Calculated properties

BaSiN2 (I-42d) by GW (G₀W₀@r2SCAN) -> theoretical electronic band gap 3.25 eV; vs expt.: BaSiN2 (Cmce): optical gap = 4.1 eV (roughly, at an unstated temperature)
Sc2CuPd (Fm-3m), on the lattice of Sc2PtPd by HSE06 -> theoretical electronic band gap 0.00 eV
CSi3 (P-3m1) by HSE06 -> theoretical electronic band gap 0.00 eV
TiSrF5 (C2/c) by optPBE-vdW -> theoretical electronic band gap 0.32 eV
RbCuTe (P-6m2), on the lattice of KCuTe by evGW0@r2SCAN -> theoretical electronic band gap 1.63 eV
YScPdPt (Amm2), on the lattice of YScPdCu by HSE06 -> theoretical electronic band gap 0.00 eV
InCu7 (Fm-3m), lattice fixed to that of Pt7In by HSE06 -> theoretical electronic band gap 0.00 eV
AlIn3Se6 (R3) by r2SCAN-L (remark: doubtful: the gap is so narrow that the bands may be crossed or inverted) -> theoretical electronic band gap 0.04 eV
InBa2O3Br (P4/nmm), biaxially strained by -1% in the (001) plane by PBEsol+D3(BJ) -> theoretical electronic band gap 1.92 eV
ScIn3Se6 (R3), on the lattice of ScIn3S6 by HSE06 -> theoretical electronic band gap 1.84 eV
Zn2SnMgO4 (Pmm2) by HSE06 -> theoretical electronic band gap 2.10 eV
AlGa3P4 (R3m), uniaxial ε_[0001] = -2.4%, ε_⊥ = 0 by HSE06 -> theoretical electronic band gap 2.04 eV
WNbGe2Si2 (P4mm) by PBEsol+DMFT -> theoretical electronic band gap 0.00 eV
BiSbTe2S (P2/m) by LDA (remark: doubtful: the gap is so narrow that the bands may be crossed or inverted) -> theoretical electronic band gap 0.10 eV
Hf3Sr2S8 (C2/m), at p = 6 GPa by HSE06 -> theoretical electronic band gap 2.40 eV
CdF2 (Pnma) by DD-PBE0 -> theoretical electronic band gap 7.10 eV; vs expt.: CdF2 (Fm-3m): band gap = 7.8 eV (an indirect gap, at an unstated temperature)
K2CdSnO4 (I-4) by r2SCAN+D3(BJ)-ATM -> theoretical electronic band gap 2.19 eV
digallium pentatelluride (I4/m), biaxially strained by +2.4% in the (001) plane, cell otherwise fixed by HSE06 -> theoretical electronic band gap 1.74 eV; vs expt.: Ga2Te5 (I4/m): smallest direct gap = 1.36 eV (film, optical absorption corrected for scattering)
MoLuO4Br (P-1), +1.6% [001] uniaxial strain by DD-RSH-CAM+SOC -> theoretical electronic band gap 4.40 eV
Li2RbAs (R-3m) by WC -> theoretical electronic band gap 0.36 eV
NiRuP (F-43m) by LDA -> theoretical electronic band gap 0.00 eV
NbTa3S8 (R-3m) by r2SCAN+D3(BJ) -> theoretical electronic band gap 0.00 eV
BiLaRb2Te4 (P2/m), lattice fixed to that of Cs2LaBiTe4 by r²SCAN -> theoretical electronic band gap 1.71 eV
MgCaK2As2 (P-4m2) by HSE06 -> theoretical electronic band gap 1.86 eV